Simulation summary

Compound	Symmetry	Method	Remark	Result	experiment
Cd2Mg3ZnS6	P1	DFT-PBEsol	-	incompressibility 62 GPa	-
TaN	I41md, #109	GLLB-SC	-	theoretical E_gap 1.01 eV	TaN (ε, hexagonal B35): band gap 0 eV (a metal, no gap)
GeSi3C4	P-4m2	DFT (LDA)	-	formation energy from the elements -0.11 eV atom⁻¹	-
CuGaOS	R-3m, #166	MACE-MPA-0 (machine-learned potential)	doubtful: the cell is unstable against strain in DFT	c11 112.9 GPa; c12 130.7 GPa; c13 82.96 GPa; c33 190.5 GPa; c44 24.13 GPa	-
Ag2B2STe2Se	C2	PET-MAD-S 1.6 (machine-learned potential)	without LO-TO splitting	highest-frequency Γ mode without LO–TO splitting 613 cm⁻¹	-
SnPbZnMgS4	P2/m, #10	rSCAN	doubtful: it includes the strain energy of another functional's geometry	formation energy from the elements -0.79 eV atom⁻¹	-
ZnHg3CdS5	R3m, #160	AM05	-	mean atomic volume 24.3 Å^3/atom	-
Ge2Sn4Se5Te	P3m1	DFT (r2SCAN)	-	formation energy from the elements -0.30 eV atom⁻¹	-
GaAl2Co9	Immm, #71	SevenNet-0 (machine-learned potential)	-	transverse elastic wave velocity in the polycrystal 2.683 km/s; Debye temperature from elastic wave velocities 400.9 K	-
Ge5Se4Te	Immm	DFT-PBEsol	doubtful: the cell is unstable against strain in DFT	incompressibility 65 GPa	-
Nb2VIr	Ama2	DFT (r2SCAN)	-	avg. distance from V to its 14 NNs 2.919 Å	-
TlSrCsI6	P312, #149	hybrid DFT (HSE06)	-	theoretical lowest direct band-gap energy E_dir 1.815 eV	-
Hg3Se2Te	P3m1	DFT-PBEsol	-	mean atomic volume 30.7 Å^3/atom	-
GaB4AsP3Sb	P1, #1	DFT-PBEsol	-	mean atomic volume 14.5 Å^3/atom	-
Ru4V3Sc	P4/mmm, #123	MACE-MPA-0 (machine-learned potential)	-	formation energy from the elements -0.36 eV atom⁻¹	-
Fe3Mn2	C2/m, #12	MACE-MPA-0 (machine-learned potential)	without LO-TO splitting	highest-frequency Γ mode without LO–TO splitting 233 cm⁻¹	-
Ga2AgLiSe4	I-4, #82	hybrid DFT (HSE06)	-	theoretical E_gap 2.30 eV	Li0.5Ag0.5GaSe2 (alloy, I-42d): band gap 2.2 eV
AgY2AsTe2	I-4m2	DFT (r2SCAN)	-	me* 1.16 m₀	-
ZnLiNaSiSe4	Pc, #7	DFT (r2SCAN)	without LO-TO splitting	highest-frequency Γ mode without LO–TO splitting 433 cm⁻¹	-
AgCa2	I4/mcm, #140	DFT (r2SCAN)	without LO-TO splitting	highest-frequency Γ mode without LO–TO splitting 179 cm⁻¹	-
LiNbO3-type SnZnO3	-	PBEsol+D3(BJ)	-	theoretical E_gap 1.29 eV	band gap 3.4 eV
CrAu5	P2/m	DFT-PBEsol	not the ground state; doubtful: it relaxed to a cell whose proportions differ from the given one's by over 8%	lowest optical phonon frequency at Γ (imaginary shown as negative) 67.50 cm⁻¹	-
B2 TiCo	Pm-3m	hybrid DFT (HSE06)	-	theoretical E_gap 0.00 eV	band gap 0 eV (a metal, no gap)
InAl4N4Sb	R3m	hybrid DFT (HSE06)	-	theoretical E_gap 0.00 eV	-